DFT (LDA) gives RuCo (space group Pm) (+0.75% (001) biaxial strain) a D(E) averaged from about 0.2 eV below to about 0.2 eV above E<sub>F</sub> of 1.415 states/eV per atom, a spin polarization ratio near the Fermi energy of -4.21 % and a largest atomic spin magnetic moment of 1.189 Bohr magnetons.
DFT (PBE) predicts that sodium hexafluoroantimonate (space group Fm-3m) (+0.8% uniaxial deformation along [110]) (remark: doubtful) has a harmonic mean of the directional hole effective masses of 5.315 mₑ.
In experiments on BaTiO3 (P4mm), the volume is 12.85 Å³/atom (diffraction). DFT (PBE) predicts that tetragonal BaTiO3 (space group P4mm) has a V/N of 14 Å3/atom.
DFT (PBE) predicts that TiCrO2 (space group P-3m1) (remark: doubtful) has a magnetic moment of 1.0 Bohr magnetons per atom.
DFT (PBE) gives FeAsP (space group P41212) a V/N of 16 Å3/atom.
DFT (PBEsol) predicts that Ti<sub>2</sub>AgCu (space group P4mm) (+0.75% (001) biaxial strain) (remark: doubtful: it includes the strain energy of another functional's geometry) has an energy relative to the unstrained structure of 3.489 meV atom⁻¹.
Experiment gives SiO2 (amorphous) an electron mass of 0.5 m_e (film, tunnelling effective mass, thermally grown thin oxide, Fowler-Nordheim tunnelling). DFT (r2SCAN) predicts that silica (space group Pccn) (+2% (100) biaxial strain) has an electron effective mass m* of 0.52 mₑ.
DFT (PBEsol) gives cesium manganese chloride (space group R-3m) (uniaxial ε_[1-100] = +3%, ε<sub>⊥</sub> = 0) (remark: not the ground state) a largest atomic spin magnetic moment of 4.428 Bohr magnetons, an energy relative to the unstrained structure of 2.232 meV atom⁻¹ and a σ<sub>uniaxial</sub> (tensile > 0) of 0.978 GPa.
DFT (PBE) gives WRuO<sub>4</sub> (space group Cmmm) (+1.2% (001) biaxial strain) a longest Ru bond length in the first coordination shell of 2.049 Å and a strain perpendicular to the (001) plane of -1.161 %.
SevenNet-l3i5 (machine-learned potential) predicts that manganese diboride (space group P6/mmm) (-3% (0001) biaxial strain) has an energy relative to the unstrained structure of 21.73 meV atom⁻¹ and a mean in-plane stress σ<sub>∥</sub> (positive = tensile) of -16.37 GPa.
DFT (LDA) gives RuNi<sub>2</sub>AgAl<sub>4</sub> (space group P4/mmm) a D(E) averaged from about 0.2 eV below to about 0.2 eV above E<sub>F</sub> of 0.463 states/eV per atom.
PET-MAD-S 1.6 (machine-learned potential) predicts that Mg<sub>2</sub>CdZn<sub>3</sub>Te<sub>6</sub> (space group P3m1) (remark: without LO-TO splitting) has a highest Γ-point phonon frequency of 295 cm^-1.
DFT (PBE) predicts that TiGe<sub>2</sub>O<sub>6</sub> (space group C222) (remark: doubtful) has an electron effective mass m* of 1.83 mₑ.
MACE-MPA-0+D3(BJ) (machine-learned potential) gives Li<sub>2</sub>VNbO<sub>6</sub> (space group R-3) an elastic stiffness constant C<sub>44</sub> of 95.24 GPa, a VRH Poisson's ratio of 0.247, a longitudinal wave speed c<sub>L</sub> in a polycrystal of 7.970 km s⁻¹, a transverse acoustic velocity v<sub>T</sub> in polycrystalline form of 4.619 km s⁻¹ and a Debye temperature (elastic) of 705.7 K.
PET-OMat-S (machine-learned potential) predicts that In4AlP2As3 (space group I-4m2) has an E<sub>form</sub> of -0.3 eV per atom.
DFT (LDA) predicts that a free-standing 2D crystal of gallium(II) sulfide has an E<sub>vac</sub> − E<sub>CBM</sub> of 4.1 eV.